We ran PBE+D3(BJ) on Y2Bi2AsCl (space group P3m1) and found that its formation energy is -0.73 eV/atom. We ran PBEsol on TaNb$_{3}$As$_{2}$N$_{2}$ (space group Pmm2) and found that its formation energy is -0.71 eV/atom. We ran LDA on Al$_{2}$Ge$_{2}$O$_{5}$ (space group P-3m1) and found that its formation energy is -2.00 eV/atom. When YSc$_{3}$As$_{4}$ (space group R-3m) is calculated with optB88-vdW (remark: doubtful: it includes the strain energy of another functional's geometry), the formation energy is -1.51 eV/atom. We ran PBE on strontium monosilicide (SrSi) (space group Cmcm) (remark: doubtful: it includes the strain energy of another functional's geometry) and found that its formation energy is -0.47 eV/atom. When SrSi (Cmcm) is measured, the formation enthalpy is -103.4 kJ/mol (powder, 298 K, Knudsen effusion mass spectrometry and weight loss). When Nb$_{3}$AsP$_{2}$ (space group Cm) (Cm order with 50% unlike pairs) is calculated with PBE, the formation energy is -0.91 eV/atom. When ScInN$_{2}$ (space group C2/m) is calculated with PET-MAD-S 1.6 (machine-learned potential), the formation energy is -1.06 eV/atom. We ran PBE on SbGaAlP$_{3}$ (space group Imm2) and found that its formation energy is -0.10 eV/atom. We ran PBE on ScLuO$_{3}$ (space group R32) and found that its formation energy is -3.49 eV/atom. When cubic cesium trichlorogermanate is calculated with PET-OMAD-S (machine-learned potential), the formation energy is -1.39 eV/atom. When C7Si (space group P3m1) is calculated with SCAN (remark: doubtful: it includes the strain energy of another functional's geometry), the formation energy is 0.35 eV/atom. We ran MACE-MPA-0 (machine-learned potential) on Ca$_{3}$Ce$_{3}$CdPb (space group R-3m) and found that its formation energy is -0.09 eV/atom. When BaPd2As2 (space group P4/mmm) is calculated with PBE, the formation energy is -0.77 eV/atom. When monoclinic WO3 (space group P21/c) is calculated with PBEsol (remark: doubtful: it includes the strain energy of another functional's geometry), the formation energy is -2.18 eV/atom. In the lab, WO3 (P21/c) shows a formation enthalpy of -842.9 kJ/mol, or -2.184 eV/atom. When SnSi$_{3}$ (space group P3m1) is calculated with PET-OMat-S (machine-learned potential), the formation energy is 0.15 eV/atom. We ran SevenNet-l3i5 (machine-learned potential) on BaSrZr2O6 (space group P4/mmm) and found that its formation energy is -3.21 eV/atom. When NbNiGe$_{2}$Si$_{2}$ (space group C2) is calculated with LDA (remark: doubtful: it includes the strain energy of another functional's geometry), the formation energy is -0.08 eV/atom. We ran SevenNet-l3i5 (machine-learned potential) on titanium(II) oxide (TiO) (space group P6$_{3}$/mmc) and found that its formation energy is -2.46 eV/atom. When TiO (phase not stated) is measured, the formation enthalpy is -543 kJ/mol (298 K). We ran PBEsol on MgPt3O6 (space group Cmmm) and found that its formation energy is -1.05 eV/atom. When K2PtCl6-type rubidium hexachlorotitanate(IV) is calculated with PBEsol, the formation energy is -1.88 eV/atom. As measured, it has a formation enthalpy of -1767 kJ/mol. We ran LDA on MgZnO$_{2}$ (space group Ima2) and found that its formation energy is -2.33 eV/atom. When LuAuSn (space group F-43m) is calculated with PBEsol+SOC, the formation energy is -0.85 eV/atom. When HfZrMo$_{2}$Si$_{2}$ (space group Pmc2$_{1}$) is calculated with PBEsol, the formation energy is -0.76 eV/atom. When PdMoTe$_{4}$ (space group P-3m1) is calculated with rev-vdW-DF2, the formation energy is -0.08 eV/atom.